Calculated properties

DFT-LDA run on ordered Zn0.5Hg0.5I2 in P-4m2, uniaxial strain ∥ [100]: -2.4%, transverse dimensions constant finished: calculated lowest direct bandgap = 1.547 eV
PW91 run on SrCaZr2O6 in Pmm2 finished: calculated lowest direct bandgap = 3.613 eV
PBE0@PBE run on barium strontium zirconium oxide BaSrZr2O6 in Amm2, +0.75% strain applied along the [010] axis finished: calculated lowest direct bandgap = 6.171 eV
GLLB-SC run on WMoSe4 in P-6m2, +2.4% biaxial strain in the (0001) plane finished: calculated lowest direct bandgap = 1.329 eV; vs observed: unstrained WMoSe4 (alloy, P63/mmc): smallest direct gap 1.56 eV (optical absorption at room temperature)
HSE06@PBE run on MgO3Si in Pbcn, (010)-plane biaxial strain: -4.5% finished: calculated lowest direct bandgap = 6.852 eV; vs observed: unstrained MgO3Si (enstatite, Pbca): band gap 8.8 eV (300 K, normal-incidence specular reflectance)
DFT-LDA run on SnGeSi4O12 in C2 finished: calculated lowest direct bandgap = 3.550 eV
r²SCAN run on H4K2Na2S3Se in Cm, +4.5% shear, axes [100] and [010] finished: calculated lowest direct bandgap = 3.476 eV
HSE06@PBE run on SSe2TeZn4 in I-4, uniaxial strain ∥ [100]: +2.25%, transverse dimensions constant finished: calculated lowest direct bandgap = 1.950 eV
GGA-PBE run on rocksalt GaN finished: calculated lowest direct bandgap = 2.816 eV; vs observed: GaN (2H, P63mc): band gap 3.44 eV (direct)
HSE06@PBE run on calcium hafnium tin oxide Ca2HfSnO6 in P4/mmm finished: calculated lowest direct bandgap = 5.009 eV
PBE+D3(BJ) run on SSeSi in P3m1, +0.75% shear, axes [1-100] and [0001] finished: calculated lowest direct bandgap = 1.451 eV
HSE06@PBE run on potassium lithium tantalum oxide KLiTa2O6 in Pmm2 finished: calculated lowest direct bandgap = 4.160 eV
DFT-LDA run on Mo2S2SeTe, sheet finished: calculated lowest direct bandgap = 1.552 eV
GGA-PBEsol run on Pb3Ti2SnO9 in P4mm, +2% biaxial strain in the (100) plane finished: calculated lowest direct bandgap = 2.223 eV
GW (G₀W₀@PBE) run on AlN in F-43m, +0.8% uniaxial strain along [111] finished: calculated lowest direct bandgap = 5.491 eV; vs observed: AlN (F-43m): smallest direct gap 5.93 eV (film, spectroscopic ellipsometry)
r²SCAN run on ZrSiN2O in Cc finished: calculated lowest direct bandgap = 3.811 eV